Simulation summary

Sn2ZnO3 [P21/m] | PBE+D3(BJ) | computed minimum vertical band gap: 0.864 eV
InGaAlP3 [P3m1], (11-20) surface plane, 8.0 Å slab | PBEsol | computed minimum vertical band gap: 1.570 eV
gallium oxide, (100) slab, t ≈ 12 Å, outermost Ga atoms replaced with Al | HSE06@PBE | computed minimum vertical band gap: 4.561 eV
ordered LiTa0.5Nb0.5O3 [R-3], (11-20) surface plane, 10.4 Å slab | HSE06@PBE | computed minimum vertical band gap: 5.141 eV
B1 silver chloride, (001) surface plane, 22.2 Å slab | PBEsol | computed minimum vertical band gap: 2.102 eV; vs observed: bulk AgCl (Fm-3m): smallest direct gap 5.15 eV (single crystal, direct transition at zone centre)
MgCdS2 [P3m1] | PBEsol | computed minimum vertical band gap: 2.008 eV
ε-InSe [P-6m2] | HSE06@PBE | computed minimum vertical band gap: 0.872 eV; vs observed: band gap 1.31 eV (4 K, near-band-edge photoluminescence peak)
GeSi2N4 [P21/m] | HSE06 | computed minimum vertical band gap: 5.067 eV
Sb6SSe2Te6 [Cm] | HSE06@PBE | computed minimum vertical band gap: 0.467 eV
BiSbSe2Te [R3m], freestanding sheet, 2 layers thick | HSE06@PBE | computed minimum vertical band gap: 1.128 eV; vs observed: bulk BiSbSe2Te (alloy, R-3m): band gap 0.26 eV (5 K, onset of infrared transmittance)
lead telluride, (010) slab, approximately 8 Å thick | HSEsol | computed minimum vertical band gap: 0.934 eV
alpha-tin selenide, freestanding sheet, 2 layers thick | GLLB-SC | computed minimum vertical band gap: 1.775 eV; vs observed: bulk SnSe (orthorhombic layered Pmcn, Pnma): smallest direct gap 1.05 eV (300 K, polarised white-light reflection/transmission)